DFT results

| Crystal | Space group | Method | Computed bandgap energy [eV] | experiment |
|---|---|---|---|---|
| chalcopyrite MgGeP$_{2}$ | - | r2SCAN+rVV10 | 1.65 | MgGeP2 (sphalerite, F-43m): band gap = 2.0 eV |
| Tl2PdF6 | Fm-3m | DFT-HSE06 | 2.80 | - |
| Hf4 Mo1 N4 | I4/m, #87 | DFT-r2SCAN | 0.00 | - |
| Ag2GaAlTe4 | I-4 | DFT-HSE06 | 1.64 | - |
| Ge2 Mo1 O5 | P2$_{1}$/c, #14 | DFT-HSE06 | 2.41 | - |
| ordered Mg$_{0.875}$Hg$_{0.0625}$Zn$_{0.0625}$O | P4/mmm, #123 | DFT-HSE06 | 3.04 | - |
| O8 Pb1 Sn3 | P3$_{2}$21, #154 | G0W0 with spin-orbit coupling | 2.97 | - |
| Cu1 In5 S8 | P$\bar{4}$2m, #111 | DFT-HSE06 | 1.54 | Cu1 In5 S8 (alloy, Fd-3m): band gap = 1.3 eV (optical absorption) |
| Ge1 Mn2 V1 | Fm$\bar{3}$m, #225 | DFT-r2SCAN | 0.00 | - |
| Ag1 Cd2 Ga1 S4 | I$\bar{4}$2m, #121 | DFT-HSE06 | 2.09 | Ag1 Cd2 Ga1 S4 (orthorhombic): optical gap = 2.15 eV (300 K, n-type) |
| Ga2 O5 Zn2 | R3m, #160 | DFT-r2SCAN | 1.73 | - |
| Cu5 Ge4 Na2 O14 | P$\bar{1}$, #2 | r2SCAN+U | 2.30 | - |